SnSi5 (tin silicide) (#156), As-for-Si substitution (As_Si) (site 2 of 5), 1 in 20 by DFT (PBE) -> ΔE_sub 0.33 eV
ordered Hf0.8Ti0.2C (#12), (100) facet, 4.6 Å film by DFT (PBE) -> calculated energy band gap 0.00 eV
MgCd2Se3 (magnesium cadmium selenide) (#156), I-for-Se substitution (I_Se) (next to 4 Cd), 1 in 12 by DFT (PBE) -> unit-cell parameter a 4.394 Å, length of lattice vector c 10.77 Å, mean dopant–neighbour distance over the 4 closest atoms 3.051 Å, volumetric strain based on volume per atom 4.093 %
YTaO4 (yttrium tantalum oxide) (#14) by DFT (PBE) -> cell volume per atom 13.4 Å³ per atom; vs lab value: YTaO4 (P2/c): volume = 12.21 Å³/atom (diffraction)
ScSb3Se2Te4, neutral Se-on-Sb antisite defect (Se_Sb) (site 1 of 3) in a sheet, 20-atom cell by DFT (PBEsol) (remark: doubtful) -> vacuum work function 5.00 eV
Zn3Al2SnO8 (zinc aluminum tin oxide) (#8), neutral O vacancy (V_O) (site 8 of 8), 28-atom cell by DFT (r2SCAN) -> calculated largest eigenvalue gap in the neighborhood of the Fermi level 1.869 eV, calculated energy separation between the highest filled and lowest empty states 1.869 eV
ZnCd3Te4 (P-43m) by PW91 -> cell volume per atom 33.9 Å³ per atom
In7PAs6 (R3), neutral In vacancy (site 1 of 3), 28-atom cell by revTPSS -> calculated energy separation between the highest filled and lowest empty states 0.000 eV
SnSiC2 (R3m) by DFT (PBE) -> cell volume per atom 13.4 Å³ per atom
ordered W0.5Mo0.5Te2 (#11) by r2SCAN+D3(BJ) -> cell volume per atom 25.9 Å³ per atom
CuPt-ordered Ga0.5Al0.5As, (11-20) facet, 8.0 Å film by revPBE+D3(BJ) -> EA 4.01 eV
Li-Rh-Pt-Ga compound Li2RhPtGa4 (#166), neutral interstitial C (C_i), 32-atom cell, from the pure elements by PET-OMat-S (machine-learned potential) -> defect formation energy 3.11 eV
ordered HfS1.5Se0.5 (#8), 2D slab, 2 layers by MACE-MPA-0+D3(BJ) (machine-learned potential) -> cleaving energy 0.41 J/m²
BaSrCaReS6 (#82) by PET-OMat-S (machine-learned potential) (remark: doubtful: the cell and its end members may not have kept one structure) -> ΔE_mix vs. I4/m Ba2CaReS6 and I4/m Sr2CaReS6 -0.875 meV atom⁻¹
low-temperature Ni3Sn2, (100) facet, 10.6 Å film by DFT (PBEsol) -> mean distance to the closest neighbouring atom 2.506 Å, slab thickness d between the centres of the outermost atoms 9.763 Å, shortest nearest-neighbor distance 2.404 Å
Mg-La compound Mg2La (#141) by DFT (PBE) -> average DOS within approximately ±0.4 eV of the Fermi level 1.029 states/eV per atom
ordered Al0.75In0.25 (#166), neutral interstitial H (H_i), under -1.5% of biaxial strain in the (111) plane, 36-atom cell, In-rich by DFT (r2SCAN) (remark: doubtful: it includes the strain energy of another functional's geometry) -> defect formation energy 0.60 eV
Sc3InN4 (P4/mmm), (110) surface, 9.1 Å film by DFT (LDA) -> EA 3.14 eV
Cu3AsSe4 (#121), Ge-for-As substitution (Ge_As), 1 in 4 by MACE-MPA-0 (machine-learned potential) -> ΔE_sub -0.89 eV
graphite (C) (P63/mmc), sheet, 4 layers by r2SCAN+rVV10 (remark: without LO-TO splitting) -> ω_max(Γ) 1607 1/cm
Co4HfZrSi4 (P4/mmm) by SCAN (remark: doubtful: it includes the strain energy of another functional's geometry) -> formation energy per atom -0.77 eV per atom
Th2SiGe (Pmc21) by DFT (r2SCAN) -> formation energy per atom -0.76 eV per atom
Bi2SSeTe (#160) by PBE+D3(BJ) -> formation energy per atom -0.38 eV per atom
chalcopyrite CuInS2 (#122), (110) facet, 7.8 Å film by DFT (r2SCAN) -> EA 4.23 eV; vs lab value: CuInS2 (chalcopyrite, I-42d): electron affinity = 4.04 eV
WC-type NbN, (11-20) facet, 4.4 Å film by PW91 -> average DOS within approximately ±0.2 eV of the Fermi level 0.909 states/eV per atom
Ta-W compound TaW (#65), (010) facet, 13.9 Å film by DFT (PBE) -> vacuum work function 4.76 eV
ordered WGe0.5Si1.5 (#38), (010) facet, 4.6 Å film by DFT (LDA) (remark: doubtful: it includes the strain energy of another functional's geometry) -> surface energy per unit area 2.47 J/m²
CuAu-ordered Al0.5In0.5As, Si-for-As substitution (Si_As), 25% Si by DFT (PBE) -> length of lattice vector c 6.166 Å, mean dopant–neighbour distance over the 4 closest atoms 2.557 Å, volumetric strain based on volume per atom -0.437 %
Sn2SiGeO8 (Immm) by SevenNet-0 (machine-learned potential) -> cell volume per atom 10.7 Å³ per atom
ordered AlP0.5As0.5 (#160), (11-20) facet, 3.9 Å film by DFT (PBEsol) -> ionization potential 5.85 eV
AgCu2Al3O6 (silver copper aluminum oxide) (#12), (100) facet, 12.9 Å film by DFT (PBEsol) -> EA 5.09 eV
WAlN2 (tungsten aluminum nitride) (#156), (11-20) facet, 7.4 Å film by DFT (r2SCAN) -> vacuum work function 3.58 eV